Simulation summary

At the r2SCAN0+SOC level, orthorhombic Sr2TiO4 [Pbam] (at the lattice parameters of Sr2HfO4) shows a calculated smallest direct gap of 5.206 eV.
According to hybrid DFT (HSE06), Ge3Si7 [R3m] (+1.5% biaxial strain in the (0001) plane, other dimensions held) has a calculated smallest direct gap of 1.522 eV, an energy relative to the unstrained cell of 6.631 meV/atom and a mean in-plane stress, positive in tension of 3.283 GPa.
According to hybrid DFT (HSE06), CsLiSO4 [F-43m] has a calculated smallest direct gap of 7.085 eV.
According to GW (G₀W₀@HSE06), rhombohedral CdAlAsSe [R3m] (at the lattice parameters of ZnAlAsSe) has a calculated smallest direct gap of 3.051 eV.
At the hybrid DFT (HSE06) level, hexagonal YSeF [P63mc] (at the lattice parameters of BiSeF) shows a calculated smallest direct gap of 3.900 eV.
According to DD-r2SCANH, rhombohedral SrMg2P2O8 [R-3] has a calculated smallest direct gap of 9.722 eV.
At the DFT (PBEsol) level, GaAl3N4 [P-43m] (+1.5% biaxial strain in the (001) plane, other dimensions held) shows a calculated smallest direct gap of 3.127 eV. In experiments on Al0.75Ga0.25N (alloy, wurtzite, P63mc), the band gap is 5.25 eV (film, 300 K, deep-UV photoluminescence).
At the HSE12s level, orthorhombic HgCd2Te3 [Pmn21] (at the lattice parameters of PbCd2Te3) shows a calculated smallest direct gap of 1.567 eV.